Calculated properties

Crystal, Space group, Case, Method, Remark, Result, expt.
PbSnSi6, "R3m, rhombohedral", in the SnGeSi6 lattice, DFT (PBEsol), -, mean nearest-neighbour distance 2.385 Å; mean Pb-site bond distance (CN = 4) 2.589 Å, -
PbSi5C2Ge4, "Pm, monoclinic", in the SnSi5C2Ge4 lattice, PW91, doubtful, DOS within ~0.4 eV of EF 0.226 states/eV per atom, -
ordered Ge0.125Si0.875, "P-4m2, tetragonal", -, revPBE, -, calculated E_gap 0.61 eV, -
PdAuSn8, C222, -1.5% biaxial strain in the (100) plane, r2SCAN meta-GGA, -, calculated E_gap 0.00 eV, -
W4Se7Te, Cm, -, GFN1-xTB (tight binding), -, lowest ω_opt(Γ) (< 0 if imaginary) 30.98 1/cm, -
CuAu-ordered GaAs0.5P0.5, -, -, DFT (PBE), -, calculated E_gap 0.78 eV, "GaAs0.5P0.5 (alloy, F-43m): band gap = 2.0 eV (300 K)"
In4Te3S, Cmmm, -, PET-MAD-S 1.6 (machine-learned potential), -, formation enthalpy -0.43 eV atom⁻¹, -
Bi3Sb3Se4S2, "P3m1, trigonal", at 3 GPa, r2SCAN+D3(BJ), -, cell volume per atom 26.1 Å^3/atom, -